| Crystal | Symmetry | System | experimental value | Functional | Remark | Volume [Å³ per atom] |
|---|---|---|---|---|---|---|
| Ba2YNbO6 | P4/mmm | P4/mmm ordering, 67% unlike pairs | Ba2YNbO6 (Fm-3m): volume 14.99 Å³/atom (diffraction) | PET-OMat-S (machine-learned potential) | - | 16 |
| ZrMoN2 | P-3m1 | - | - | DFT-PBEsol | - | 11 |
| Hg2STe | P3m1 | - | - | DFT (r2SCAN) | - | 31 |
| InGa3N4 | Cm | - | - | revPBE | - | 13 |
| Cs4SeS4 | P-43m | (111) plane strained biaxially by +4.5% | - | PET-MAD-S 1.6 (machine-learned potential) | - | 40 |
| ZrTi5N6 | C2/m | +1.2% strain applied along the [010] axis | - | DFT-PBEsol | - | 10 |
| MgCoO2 | R-3m | - | - | DFT (LDA) | - | 9 |
| K4BiNbCl12 | R-3m | - | - | DFT-PBEsol | - | 30 |
| Ta2O5 | Cmmm | +0.5% biaxial strain in the (001) plane | unstrained Ta2O5 (Pmmm): volume 12.73 Å³/atom (diffraction) | PET-OMat-S+D3(BJ) (machine-learned potential) | - | 14 |
| Bi4AsO4Br | C2/m | -3% strain applied along the [100] axis | - | SevenNet-0 (machine-learned potential) | - | 19 |
| w-AlN | - | - | volume 10.43 Å³/atom (diffraction) | PET-OMAD-S (machine-learned potential) | - | 10 |
| InS | I4/mcm | - | InS (Pnnm): volume 23.29 Å³/atom (diffraction) | DFT-PBEsol | - | 24 |
| Pb2ZrTiO6 | P4/mmm | started as Cmmm | - | MACE-MPA-0 (machine-learned potential) | - | 14 |
| NdMn5Cu2O12 | Immm | - | - | PBE+U | - | 10 |
| ZrSSe | P3m1 | - | - | PBE+D3(BJ) | - | 23 |
| EuNbF7 | P21/m | - | - | PBE+U | - | 14 |
| V5CN4 | R-3m | (11-20) plane strained biaxially by +2% | - | PET-OMAD-S (machine-learned potential) | - | 9 |
| CrMn3O8 | C2/m | - | - | PET-OMat-S (machine-learned potential) | - | 10 |
| fcc Ca | - | - | volume 43.34 Å³/atom (diffraction) | MACE-MPA-0 (machine-learned potential) | - | 43 |
| ZnSnSb2 | I-42d | +0.8% strain applied along the [001] axis | - | BLYP+D3 | - | 33 |
| RuTaO4 | Cmmm | at 5 GPa | - | PET-OMat-S (machine-learned potential) | - | 11 |
| TiPtNi2Si4 | Pm | +1.5% uniaxial strain along [001] | - | PET-OMat-S (machine-learned potential) | doubtful: it relaxed to a cell whose proportions differ from the given one's by over 8% | 14 |
| HfSi3O8 | P-4m2 | - | - | DFT-PBEsol | - | 20 |
| KPb2PCl2 | P-6m2 | at 4 GPa | - | PBE+D3(BJ) | - | 26 |